Calculated properties

CoZnO2 (P3m1), P3m1 site ordering, fraction of unlike pairs = 17%; SCAN; magnetic moment: 0.75 μB/atom
Pt3Ni4 (C2/m), spins alternating (010) planes; PBEsol; magnetic moment: 0.00 μB/atom
RbYCr2O6 (P4/mmm); HSEsol; magnetic moment: 0.40 μB/atom
Fe5Co2 (Fmmm), +2.4% biaxial strain in the (001) plane; PBEsol; magnetic moment: 2.28 μB/atom
Ni2Si (dinickel silicide) (P6_3/mmc), constrained to the Ni2Ge lattice; LDA; magnetic moment: 0.00 μB/atom
Co3Cu2 (P3m1), +2% equibiaxial strain in (0001); r2SCAN; magnetic moment: 1.10 μB/atom
GdNi2B2 (C2/c); PBE+U; magnetic moment: 1.44 μB/atom
La5Fe4Ni2Zn11 (Cmmm); PBE; magnetic moment: 0.29 μB/atom
Cd3MnO4 (Pm-3m), -1.5% uniaxial deformation along [001]; PBEsol; magnetic moment: 0.00 μB/atom
K4Ni2O5 (P2_1/c); PBE+U; magnetic moment: 0.00 μB/atom
ordered MnS0.5Se0.5 (R-3m), +1.5% equibiaxial strain in (0001); r2SCAN; magnetic moment: 0.00 μB/atom
MnNi2O3 (P-3m1); LDA; magnetic moment: 1.10 μB/atom
cubic perovskite BaRuO3 (Pm-3m); PBE (remark: doubtful); magnetic moment: 0.40 μB/atom [observed: saturation moment per atom = 0.16 μB (3C cubic perovskite)]
TaCo2 (Fd-3m), +1% biaxial strain in the (111) plane; PBEsol; magnetic moment: 0.23 μB/atom
HFeO2 (P-1), P = 2 GPa; PBEsol+U; magnetic moment: 0.00 μB/atom
ZrCrNbN3 (Imm2); PBEsol; magnetic moment: 0.34 μB/atom
MnBi (manganese bismuthide) (P6_3/mmc), P = 1.5 GPa; PBEsol; magnetic moment: 1.65 μB/atom [observed: MnBi (NiAs type, P63/mmc) at ambient pressure: saturation moment per atom = 1.9 μB]
Co3Pd3In2Bi2 (Pmm2), +2% equibiaxial strain in (010); PBEsol; magnetic moment: 0.28 μB/atom
NaFeO2 (sodium ferrite) (C2/m), -0.5% equibiaxial strain in (100); SCAN; magnetic moment: 0.00 μB/atom [observed: unstrained NaFeO2 (R-3m): saturation moment per atom = 1.25 μB (in a saturating field, pulsed-field magnetization to 25 T)]
GdVO4 (gadolinium orthovanadate) (I4_1/amd); HSE06; magnetic moment: 1.17 μB/atom
MnPtCoPd (P4mm); PBEsol (remark: not the ground state); magnetic moment: 1.60 μB/atom
MgMn6Sn6 (P6/mmm), antiferromagnetic order between adjacent (0001) planes; PBEsol; magnetic moment: 0.00 μB/atom
Ni9GaAl2 (P4/mmm), +2% uniaxial strain along [100]; LDA; magnetic moment: 0.08 μB/atom
MnFeCo (I4mm); PBE; magnetic moment: 0.00 μB/atom